| Formula | Symmetry | Case | Method | Remark | Volume [Å³ per atom] | measured |
|---|---|---|---|---|---|---|
| Na4SSe | Amm2 | - | DFT-PBE | - | 22.2 | - |
| GeSiCSn | P3m1 | - | PET-MAD-S 1.6 (machine-learned potential) | - | 18.5 | - |
| LiCH3O3 | Pna21 | - | r2SCAN+rVV10 | - | 9.2 | - |
| MgCu2-type CaAl2 | - | - | DFT (LDA) | - | 20.1 | volume 21.49 Å³/atom (diffraction) |
| Mn2AlAs3 | P-6m2 | - | MACE-MPA-0 (machine-learned potential) | - | 17.3 | - |
| Nb6C5N | C2/m | - | PET-OMat-S (machine-learned potential) | - | 11.4 | - |
| Fe4Pt3Pd | Cmmm | (010)-plane biaxial strain: +1% | DFT-PBE | - | 14.1 | - |
| ordered GaSb0.75As0.25 | Cm | - | DFT-PBE | - | 28.4 | - |
| ordered Mg0.75Zn0.25O | R-3m | - | revPBE+D3(BJ) | doubtful: the cell isn't fully relaxed | 9.6 | - |
| MAX-phase Nb2GaC | - | - | rVV10 | - | 14.8 | - |
| Au6In4SnBi | C2/m | (010)-plane biaxial strain: -3.6% | DFT-PBE | - | 23.1 | - |
| CoMnP | P-62m | Amm2 symmetry before relaxation | SevenNet-l3i5 (machine-learned potential) | - | 11.3 | CoMnP (Pnma): volume 11.68 Å³/atom (diffraction) |
| Tl2LiBiCl6 | P4/mmm | - | DFT-PBEsol | - | 28.8 | - |
| Fe2Pt3Ni3 | P-4m2 | - | DFT-PBE | - | 13.2 | - |
| WCo2Si | Fm-3m | - | vdW-DF-cx | - | 11.9 | - |
| InGe | F-43m | - | DFT-PBE | - | 30.7 | - |
| TaWS2Se2 | P-6m2 | +1.5% biaxial strain in the (0001) plane | PBE+D3(BJ) | - | 19.8 | - |
| Ta3Hg | Pm-3m | - | PET-OMAD-S (machine-learned potential) | - | 17.8 | - |
| ordered Mo0.75W0.25Se2 | Imm2 | - | GFN1-xTB (tight binding) | - | 19.7 | - |
| Na12Hg2CuAgO8 | Amm2 | - | DFT-PBE | - | 18.7 | - |
| InVSe4 | P21/c | non-spin-polarized | DFT (LDA) | - | 20.6 | - |
| AlAsS2Se2 | P-4 | under uniaxial strain of +1% in the [110] direction | PET-OMat-S+D3(BJ) (machine-learned potential) | - | 26.0 | - |
| normal spinel Mg2SnO4 | - | - | rigid-ion Morse (force field) | - | 11.6 | - |
| wurtzite BeO | P63mc | under uniaxial strain of +0.8% in the [0001] direction | Tersoff (force field) | - | 7.5 | unstrained BeO (P63mc): volume 6.90 Å³/atom (diffraction) |